DFT results

With an optimally tuned hybrid with spin-orbit coupling, we obtain for orthorhombic K2NaAlAs2 in No. 72 a calculated band gap of 2.42 eV.
With HSE06, we obtain for tetragonal Li2MgF4 in No. 91 a calculated band gap of 10.19 eV.
With r2SCAN+rVV10, we obtain for orthorhombic Hg2ZnS3 in No. 36 a calculated band gap of 0.63 eV.
With HSE06, we obtain for 3R-MoS2 in R3m a calculated band gap of 1.42 eV.
With HSE06, we obtain for tetragonal Ba2CdGe2O7 in No. 113 a calculated band gap of 4.62 eV.
With HSE06, we obtain for ilmenite LiNbO3 a calculated band gap of 5.42 eV. As measured, LiNbO3 (R3c) has an optical gap of 3.78 eV (single crystal, indirect, non-reduced crystal, optical absorption).
With HSE06, we obtain for orthorhombic Ga2GeO5 in No. 58 a calculated band gap of 4.48 eV.
Calculations on SiS2 in P21/c with r2SCAN+D4 yield a calculated band gap of 3.45 eV.
With HSE06, we obtain for triclinic Ga5GeAs3Te in No. 1 a calculated band gap of 1.26 eV.
With HSE06, we obtain for SrCaCd2O4 in R-3m a calculated band gap of 3.27 eV.
Calculations on MgCd4Te5 in I-4 with r2SCAN+rVV10 yield a calculated band gap of 1.54 eV.
With HSE06+D3, we obtain for chalcopyrite CdGeP2 in No. 122 a calculated band gap of 1.95 eV. Measurements on it find a band gap of 1.8 eV.
With DD-r2SCANH with spin-orbit coupling, we obtain for MgTe in F-43m a calculated band gap of 3.80 eV. Experiment gives it a band gap of 3.6 eV.
With HSE06, we obtain for tetragonal Ga2SiSe in No. 122 a calculated band gap of 1.74 eV.
With HSE06, we obtain for trigonal ScGaBr in No. 164 a calculated band gap of 0.00 eV.
Calculations on orthorhombic perovskite LaScO3 with an optimally tuned hybrid with spin-orbit coupling yield a calculated band gap of 6.39 eV. Experimentally, it has a band gap of 6.0 eV (onset of optical conductivity).
With r2SCAN+rVV10, we obtain for triclinic RuMo2Se4 in No. 1 a calculated band gap of 0.46 eV. Experiment gives RuMo2Se4 (Chevrel phase, R-3) a band gap of 1.3 eV.
With HSE06, we obtain for monoclinic NaGaP in No. 12 a calculated band gap of 1.07 eV.
Calculations on cubic Na3LaO3 in No. 221 with r2SCANh yield a calculated band gap of 2.08 eV.
With r2SCAN+rVV10, we obtain for trigonal Ca2In2Se5 in No. 164 a calculated band gap of 0.58 eV.
Calculations on orthorhombic V2O5 in No. 62 with HSE06+D3 yield a calculated band gap of 3.69 eV. Experimentally, V2O5 (Pmmn) has a band gap of 2.23 eV.
With HSE06, we obtain for rhombohedral Cd2TeS in No. 160 a calculated band gap of 0.88 eV.
With r²SCAN, we obtain for orthorhombic V2Mn3Al in No. 65 a calculated band gap of 0.00 eV.
Calculations on pyroxene-type BiGaO3 with DD-r2SCANH with spin-orbit coupling yield a calculated band gap of 3.59 eV.